| crystal | space group | system | method | result | experiment |
|---|---|---|---|---|---|
| Np<sub>3</sub>O<sub>14</sub>Rb<sub>2</sub>Te<sub>2</sub> | P-1, #2 | - | HSE06 | largest absolute integrated magnetization in any Np atomic sphere 0.84 Bohr magnetons | - |
| Ir<sub>3</sub>NiSb<sub>8</sub> | P2/m, #10 | - | r2SCAN | ε<sub>2</sub>^inter(0.5 eV) 19; ε<sub>2</sub>^inter(0.75 eV) 17; ε<sub>2</sub>^inter(1 eV) 18; ε<sub>2</sub>^inter(1.25 eV) 16; ε<sub>2</sub>^inter(1.5 eV) 15; ε<sub>2</sub>^inter(2 eV) 16 | - |
| Fe4Co8Ga3Ge | R-3m | - | r2SCAN | 3d-projected electron count per Fe site in the occupied bands 6.6; band center ε_3d − E<sub>F</sub> of occupied Fe states -3.28 eV; 3d-projected electron count per Co site in the occupied bands 7.9; band center ε_3d − E<sub>F</sub> of occupied Co states -2.16 eV; 4s-projected electron count per Ga site in the occupied bands 1.3; band center ε_4s − E<sub>F</sub> of occupied Ga states -7.82 eV | - |
| B<sub>4</sub>HfY | P6/mmm, #191 | - | r2SCAN | nearest-neighbour B–B distance 1.85 Å; NN Hf–B separation 2.52 Å; NN Y–B separation 2.71 Å | - |
| Bi<sub>14</sub>O<sub>24</sub>S | Cm, #8 | - | HSE06 | calculated minimum direct energy gap 3.95 eV; calculated E<sub>g</sub>^SOC 3.56 eV; calculated SOC-corrected minimum direct gap 3.59 eV | - |
| CuIn<sub>5</sub>S<sub>8</sub> | P-42m, #111 | - | r2SCAN | mean Bader atomic volume of copper 14.2 Å3; mean Bader atomic volume of indium 19.1 Å3; mean Bader atomic volume of sulfur 29.9 Å3 | - |
| In<sub>3</sub>Pt<sub>12</sub>W | P4/mmm, #123 | - | r2SCAN | bulk modulus (K) 230 GPa | - |
| MnRu<sub>6</sub>Ti<sub>5</sub> | Immm, #71 | Mössbauer signal from 99Ru nuclei | r2SCAN | mean isomer shift δ with respect to metallic ruthenium -0.01 mm/s | - |
| Pu2TcIn | P4/mmm | - | r2SCAN | mean Bader atomic volume of plutonium 21.9 Å3; mean Bader atomic volume of technetium 20.1 Å3; mean Bader atomic volume of indium 27.1 Å3 | - |
| Rb2K2Sb2O5 | Cm | - | r2SCAN + spin-orbit coupling | SOC-induced valence-band spin splitting 0.00 meV; conduction-electron spin splitting 41 meV | - |
| LiO<sub>14</sub>P<sub>4</sub>Ru<sub>2</sub> | P-1, #2 | - | r2SCAN | electric field gradient V<sub>zz</sub> at Li -0.27 ×10²¹ V/m²; η of the EFG at Li 0.29; magnitude of the Li quadrupole coupling constant 0.258 MHz; highest Li NQR frequency 0.131 MHz | - |
| ordered Ba<sub>0.8</sub>Sr<sub>0.2</sub>SnO<sub>3</sub> | R-3m, #166 | - | r2SCAN | effective mass of holes in the a–b plane 2.1 m_e; hole effective mass along the c axis 2.2 m_e | - |
| Al<sub>2</sub>AuCaGa | I4mm, #107 | - | r2SCAN | electric field gradient V<sub>zz</sub> at Ca 1.62 ×10²¹ V/m²; η of the EFG at Ca 0.00; magnitude of the Ca quadrupole coupling constant 1.60 MHz; highest Ca NQR frequency 0.343 MHz; electric field gradient V<sub>zz</sub> at Ga -1.88 ×10²¹ V/m²; η of the EFG at Ga 0.00 | - |
| Ga<sub>2</sub>PdZr | P4/mmm, #123 | - | r2SCAN | ε<sub>2</sub>^inter(0.5 eV) 32; ε<sub>2</sub>^inter(0.75 eV) 43; ε<sub>2</sub>^inter(1 eV) 29; ε<sub>2</sub>^inter(1.25 eV) 21; ε<sub>2</sub>^inter(1.5 eV) 18; ε<sub>2</sub>^inter(2 eV) 15 | - |
| InMg<sub>2</sub>N | P6<sub>3</sub>/mmc, #194 | - | r2SCAN | In 5s partial density of states at the Fermi level per eV per In atom 0.090; In 5p partial density of states at the Fermi level per eV per In atom 0.68; N 2p partial density of states at the Fermi level per eV per N atom 0.12 | - |
| Y4GeTe3 | I4/mmm | - | r2SCAN+rVV10 | DOS at E<sub>F</sub> with SOC 0.37 per eV per atom | - |
| Cl<sub>6</sub>GePbTl<sub>2</sub> | C2/m, #12 | - | r2SCAN+rVV10 | hole effective mass m<sub>h</sub>* at 4° from [001] 0.24 m_e; hole effective mass at 4° from the normal to the bc plane 0.29 m_e; m*<sub>h</sub>,b 0.34 m_e | - |
| CrPdTi<sub>2</sub> | P4/mmm, #123 | - | r2SCAN | Ti 3d partial density of states at the Fermi level per eV per Ti atom 0.62; Cr 3d partial density of states at the Fermi level per eV per Cr atom 0.62; Pd 4d partial density of states at the Fermi level per eV per Pd atom 0.21 | - |
| Cu<sub>2</sub>IrSc<sub>3</sub> | P-3m1, #164 | - | r2SCAN | stiffness coefficient c<sub>11</sub> 189 GPa; stiffness coefficient c<sub>12</sub> 88.6 GPa; stiffness coefficient c<sub>13</sub> 81.0 GPa; stiffness coefficient c<sub>33</sub> 195 GPa; stiffness coefficient c<sub>44</sub> 43.3 GPa; stiffness coefficient c<sub>14</sub> -9.2 GPa | - |
| AsBeK | P-6m2, #187 | - | r2SCAN | calculated minimum direct energy gap 1.50 eV | - |
| Au<sub>2</sub>BaGa<sub>3</sub> | C2/m, #12 | - | r2SCAN | atomic volume 22.7 Å³/atom | - |
| FeMgO<sub>5</sub>P | Cc, #9 | - | r2SCAN+U | stiffness coefficient c<sub>46</sub> -1.7 GPa | - |
| KY2NbO6 | C2/m | - | r2SCAN | average net Bader charge per K atom 0.83 e; average net Bader charge per Y atom 2.26 e; average net Bader charge per Nb atom 2.72 e; average net Bader charge per O atom -1.34 e | - |
| CaSnO3 | Cmcm | - | r2SCAN | bulk modulus 149 GPa | CaSnO3 (Pnma): bulk modulus 166 GPa (powder, ultrasonic interferometry) |